* cubic perovskite PTO: r2SCAN (remark: doubtful) mean electron effective mass 0.71 electron masses
* Ge5Si4Sn in Imm2, #44, +2% biaxial strain in the (001) plane: r2SCAN volume 23 Å³ per atom
* GeSi11 in Cm, #8, -1.6% biaxial strain in the (001) plane: LDA energy relative to the unstrained cell 6.281 meV/atom, mean in-plane stress, positive in tension -3.246 GPa
* NaMoS3 in Pm-3m: LDA Poisson's ratio (Hill average) 0.352, longitudinal speed of sound in a polycrystal 6.295 km/s, transverse speed of sound in a polycrystal 3.007 km/s, elastic Debye temperature 369.5 K
* NbO4V in Cmmm, #65, -3.6% uniaxial strain along [100]: PBEsol density of states within about 0.2 eV of the Fermi level 0.681 states/eV per atom, spin polarisation near the Fermi level 86.22 %, largest spin moment on one atom 1.568 μB, energy relative to the unstrained cell 19.43 meV/atom, uniaxial stress, positive in tension -13.92 GPa
* Br3H3Sc2 in R32, #155: r2SCAN+D3(BJ) mean electron effective mass 0.87 electron masses
* Al4BInN6 in P3m1, #156: LDA mean electron effective mass 0.46 electron masses
* Li2NbO6Ta in R-3, #148: PET-OMAD-S (machine-learned potential) shear modulus (Hill average) 89.68 GPa, Young's modulus (Hill average) 221.7 GPa, elastic constant C11 250.5 GPa, elastic constant C12 49.12 GPa, elastic constant C13 102.2 GPa, elastic constant C33 261.5 GPa
* YTaSe2Te2 in P-6m2: PBE+D3(BJ) formation energy -0.7 eV per atom
* HgY in Pm-3m, #221, +2% biaxial strain in the (001) plane: PET-OMat-S (machine-learned potential) volume 26 Å³ per atom [measured: unstrained HgY (Pm-3m): volume = 24.96 Å³/atom (diffraction)]
* HgS2Zn in P3m1, #156: HSE06@PBE calculated band gap 1.5 eV
* HfO8Si3 in P2/m, #10: PBEsol formation energy -2.9 eV per atom
* CdSeTeZn in R3m, #160, -2.4% biaxial strain in the (10-10) plane: Stillinger-Weber (force field) volume 27 Å³ per atom
* HfWTi2O8 in Cm: PBE (remark: doubtful: it includes the strain energy of another functional's geometry) formation energy -2.8 eV per atom
* AlCuF4 in Cmmm, #65: SevenNet-l3i5+D3(BJ) (machine-learned potential) (remark: without LO-TO splitting) highest zone-center phonon frequency 625 cm⁻¹
* GePt2 in P6_3/mmc, #194: PET-OMat-S (machine-learned potential) volume 16 Å³ per atom